Simulation summary

Crystal & Space group & Case & lab value & Method & Remark & Result \\
\hline
rhombohedral perovskite CsGeI3 & - & - & volume 42.79 Å³/atom (293 K, diffraction) & HSE & - & V/N 45.2 Å³ per atom \\
hcp Al & P63/mmc & +1.6% uniaxial strain along [0001] & - & HISS & - & lowest zone-center optical phonon frequency (negative if imaginary) 142.1 1/cm \\
Ag6As2O6SeS & R3 & - & - & MN12-SX & - & theoretical smallest valence-to-conduction band gap at the same k-point 1.667 eV \\
GePtO4 & I41md & - & - & GGA-PBEsol & doubtful & ⟨ε_∞⟩ 7.338; direction-averaged n(0) 2.709 \\
Ba2Y2O5 & C2/m & - & - & r²SCAN & without LO-TO splitting & top zone-centre optical mode 511 1/cm \\
Zn2CdTe3 & Cc & biaxial ε_∥ = -1.5%, (001) plane & - & r²SCAN & - & a 7.545 Å; lattice parameter b 13.10 Å; c-axis length 7.700 Å; density 5.770 g/cm³; mean nearest-neighbor separation 2.656 Å; d_min(Te–first shell) 2.620 Å \\
BeZnSe2 & Pna21 & at 6 GPa & - & r²SCAN & - & lowest zone-center optical phonon frequency (negative if imaginary) 65.91 1/cm; ⟨ε_∞⟩ 6.025; direction-averaged n(0) 2.455 \\
Sn4Cu3 & C2/m & sheared by +2.25% between the [100] and [010] axes & - & r²SCAN & without LO-TO splitting & top zone-centre optical mode 184 1/cm \\
NbHfCSb & P6_3mc & - & - & GGA-PBEsol & - & incompressibility 170 GPa \\
RbBeAs & P-6m2 & - & - & PET-OMAD-S (machine-learned potential) & - & heat of formation -0.35 eV per atom \\
ordered CdS0.25Te0.75 & I-42m & - & - & r²SCAN & - & effective mass of electrons 0.10 m_0 \\
WNbS2TeSe & Pm & - & - & rVV10 & - & density of states N(E) averaged over approximately E_F ± 0.4 eV 0.437 states/eV per atom; G_H 24.16 GPa; VRH-averaged elastic modulus E 61.77 GPa; maximum zone-centre vibrational frequency of the computational cell 375.1 1/cm; Poisson's ratio from the Hill-averaged bulk and shear moduli 0.278 \\
KBaAs & F-43m & - & - & GGA-PBEsol & - & heat of formation -0.76 eV per atom \\
ordered Mg0.5Cd0.5Se & Pmc2_1 & - & - & GGA-PBEsol & - & lowest zone-center optical phonon frequency (negative if imaginary) 33.69 1/cm; isotropic average of the lattice thermal conductivity tensor at 300 K 5.016 W/m-K; average κ_L at 300 K (isotopically pure) 5.146 W/m-K \\
InPd3 & Pm-3m & under uniaxial strain of +1.6% in the [110] direction & - & mBEEF & - & V/N 15.9 Å³ per atom \\
AgTaHf & P4/nmm & - & - & HSE & - & heat of formation -0.04 eV per atom \\